Simulation summary

Crystal	Symmetry	System	observed	Method	Remark	Result
Ta5V2	R-3m	-	-	LDA	-	average volume per atom 16 Å³/atom
MgAgInSe2S	P1	P1 order with 56% unlike pairs	-	HSE	-	enthalpy of formation -0.8 eV per atom
Mg₈Pt₄Pd₂ZnAu	P2/m	-	-	PET-MAD-S 1.6 (machine-learned potential)	-	average volume per atom 16 Å³/atom
C12H16NiO2S8	P-1	at 4 GPa	-	rVV10	-	lowest optical-branch frequency at the BZ center (negative for an imaginary mode) 62.73 cm⁻¹
AgZnSbO4	I-4	-	-	SevenNet-0 (machine-learned potential)	-	enthalpy of formation -1.0 eV per atom
HfNbSe₂Te₂	C2/m	+0.5% biaxial strain in the (100) plane	-	r²SCAN+rVV10	-	average volume per atom 27 Å³/atom
FeSi	P2₁/c	+0.8% uniaxial strain along [100]	-	r²SCAN	-	average volume per atom 11 Å³/atom
Nb2GeSe2	R-3m	-2.4% uniaxial strain along [1-100]	-	r²SCAN+D3(BJ)	-	cell parameter a 3.568 Å; c lattice constant 27.28 Å; mass per unit volume 6.787 g/cm3; mean NN distance 2.575 Å; shortest Se nearest-neighbour distance 2.630 Å; distance from Se to its farthest first-shell neighbor 2.635 Å
V₃WC₄	P4/mmm	-	-	GFN1-xTB (tight binding)	-	bulk elastic modulus 276 GPa
Mo₄Co₃Pt₃	P3m1	on the lattice of Mo4Co3Ni3	-	GGA-PBEsol	-	average DOS within approximately ±0.2 eV of the Fermi level 1.054 states/eV per atom; spin polarisation of the electronic states near the Fermi level -16.26 %; largest atomic spin magnetic moment 1.626 μB
Li₂MnCl₄	I4̄2m	+2.4% biaxial strain in the (001) plane, other dimensions held	-	r²SCAN	-	magnetic moment per atom 0.7 Bohr magnetons per atom
Ti6TeS	Amm2	Amm2 order with 67% unlike pairs	-	HSE	doubtful: it includes the strain energy of another functional's geometry	configurational energy relative to the ordered Amm2 structure containing 0% unlike pairs 8.895 meV atom⁻¹
BiPOS2	P4/nmm	at 3 GPa	-	r²SCAN+D3(BJ)	-	average volume per atom 17 Å³/atom
ZnTe	-	-	volume = 28.22 Å³/atom (diffraction)	PBEsol+D3(BJ)	-	average volume per atom 27 Å³/atom
BaSbO₃	C2/m	-	BaSbO3 (breathing-distorted cubic perovskite, Fm-3m): smallest direct gap = 2.54 eV (powder, 300 K, diffuse reflectance spectroscopy)	HSE	-	calculated minimum direct band gap 2.718 eV
alpha-Ti	P63/mmc	+1% biaxial strain in the (11-20) plane, other dimensions held	-	GFN1-xTB (tight binding)	-	strain-induced change in total energy 5.829 meV atom⁻¹; average in-plane normal stress (+ tensile, − compressive) 3.266 GPa
Ta4InSnC2	P-6m2	-	-	PET-OMAD-S (machine-learned potential)	-	G_VRH 73.25 GPa; Young's modulus E in the Hill approximation 192.4 GPa; single-crystal elastic constant C11 253.9 GPa; single-crystal elastic constant C12 103.8 GPa; single-crystal elastic constant C13 146.4 GPa; single-crystal elastic constant C33 250.2 GPa
YPd₅S	P4/mmm	-	-	GGA-PBEsol	-	average volume per atom 16 Å³/atom
orthorhombic BaCu₂Se₂	-	-1.2% biaxial strain in the (001) plane	-	r²SCAN	-	directionally averaged hole effective mass (harmonic mean) 0.442 m_0; strain-induced change in total energy 2.629 meV atom⁻¹; average in-plane normal stress (+ tensile, − compressive) -1.657 GPa
Co7Ge3Si	P-6m2	-	-	SevenNet-l3i5 (machine-learned potential)	-	bulk elastic modulus 168 GPa
Ta7Ni	I4/mmm	at 1.5 GPa	-	r²SCAN	-	average DOS within approximately ±0.2 eV of the Fermi level 0.694 states/eV per atom
Pb₃SeOI₂	Cm	-	-	r²SCAN	-	enthalpy of formation -0.9 eV per atom
Zr₅Ta	P6̄2m	-	-	LDA (VWN)	-	average DOS within approximately ±0.2 eV of the Fermi level 1.420 states/eV per atom
La2MoO6	I-42m	at 12 GPa	-	EV93	-	strong-absorption onset (α = 10 μm⁻¹) 4.256 eV; reflectivity R(λ = 589 nm) 14.70 %; index of refraction at 589 nm 2.244; extinction coefficient κ (λ = 589 nm) 0.000; index of refraction at 193 nm 2.361; extinction coefficient κ (λ = 193 nm) 1.213